First-principles data

At the rev-vdW-DF2 level, BaSnN₂ in I4̄2d, No. 122 shows a hole effective mass (harmonic mean over directions) of 1.223 m₀.
At the PBEsol level, Pb₂CGe in P3m1, No. 156 shows a ΔH_f of 1.05 eV/atom.
At the MACE-MPA-0 (machine-learned potential) level, ordered CsYS₁.₅Te₀.₅ in P3m1, No. 156 (-4.5% biaxial strain in the (0001) plane, other dimensions held) shows an E_strain of 37.80 meV/atom and a ⟨σ_∥⟩ (tension positive) of -4.642 GPa.
According to PBEsol+SOC, CoRh2Pt in I-4m2 (on the lattice of RuRh2Pt) has an electronic density of states near the Fermi level (within about 0.2 eV) of 1.503 states/eV per atom, a largest on-site spin moment of 1.885 Bohr magnetons and a highest atom-resolved orbital moment m_L in absolute value of 0.106 Bohr magnetons.
According to HSE06, RbGaO₂ in I4̄2d, No. 122 has a computed bandgap of 4.82 eV.
According to PBEsol, SrCaMgBiSb in Cmc2₁, No. 36 has a computed E_g (direct) of 0.514 eV.
According to HSE06, AgNiGaAl in P4mm, No. 99 (remark: without LO-TO splitting) has an ω_max(Γ) of 286 cm⁻¹.
At the MACE-MPA-0 (machine-learned potential) level, PdAuO₂ in P2/m, No. 10 shows an ω_max(Γ) of the simulation cell of 509.6 cm⁻¹.
According to HSE06, AlB2-type CrB₂ (+0.75% biaxial strain in the (11-20) plane) has a computed bandgap of 0.00 eV. As measured, unstrained CrB2 (P6/mmm) has a band gap of 0 eV (a metal, no gap).
At the MACE-MPA-0 (machine-learned potential) level, Ti₂PtPd in P4/mmm, No. 123 shows a V/N of 15.6 A^3/atom.
At the HSE06 level, LiCuGa₂Se₄ in I4̄, No. 82 shows a computed bandgap of 2.13 eV.
According to HSE06, ordered MgS₀.₄Se₀.₄Te₀.₂ in R3m, No. 160 has a V/N of 26.2 A^3/atom.
At the HSE06 level, CsAuCdSe₂ in Cmme, No. 67 (-1.5% biaxial strain in the (001) plane) shows a computed bandgap of 2.64 eV.
According to PBEsol, ordered Hf₁.₇₅Zr₀.₂₅O in Cm, No. 8 has a compression modulus of 181 GPa.
At the SevenNet-l3i5 (machine-learned potential) level, LuNiSiN in P4/nmm (remark: without LO-TO splitting) shows an ω_max(Γ) of 692 cm⁻¹.
At the AM05 level, Pt₆AuMn in Fm3̄m, No. 225 (remark: not the ground state; doubtful) shows an electronic density of states near the Fermi level (within about 0.2 eV) of 1.009 states/eV per atom.
According to r²SCAN, YNiAl₂ in Cmcm, No. 63 has a crystal density of 4.720 g cm⁻³, a mean nearest-neighbour (NN) spacing of 2.539 angstrom, an a of 4.028 angstrom, a lattice constant b of 10.30 angstrom, a cell length c of 6.837 angstrom and an average nearest-neighbor distance at the 13-coordinate Y site of 3.148 angstrom.
According to LDA, TaRhNi₂ in P4/mmm, No. 123 has an electronic density of states near the Fermi level (within about 0.2 eV) of 0.362 states/eV per atom and a Fermi-surface average of v_F of 2.506 10⁵ m/s.
According to DD-r²SCANH+SOC, Ba3Y4O9 in R3 has a computed bandgap of 5.95 eV. Experimentally, Ba3Y4O9 (R3) has a band gap of 5.59 eV (powder, diffuse reflectance).
At the HISS level, stannite Cu₂HgSnSe₄ (+1% uniaxial strain along [110]) shows a computed bandgap of 0.78 eV. As measured, unstrained Cu2HgSnSe4 (tetragonal, I-42m) has a band gap of 0.17 eV.
According to BEEF-vdW, ordered Zn₀.₈Hg₀.₂Te in R3m, No. 160 (remark: doubtful: the gap is so narrow that the bands may be inverted) has an effective mass of electrons of 0.03 m₀.
According to HSE06, Cs₂Rb₂TeHI in Imm2, No. 44 has a computed bandgap of 2.78 eV.
According to AM05, Ag₃PSe₄ in P4̄3m, No. 215 has a V/N of 25.3 A^3/atom.
According to PBEsol, NiAs-type NbS has an electronic density of states near the Fermi level (within about 0.2 eV) of 0.664 states/eV per atom, a Fermi-surface average of v_F of 5.392 10⁵ m/s, a direction-averaged Drude plasma frequency of 6.317 eV, a Drude plasma frequency for light polarized in the basal plane of 6.395 eV, an unscreened plasma frequency along c of 6.159 eV and a directionally averaged resistivity–mean free path product of 7.727 10⁻¹⁶ Ω m².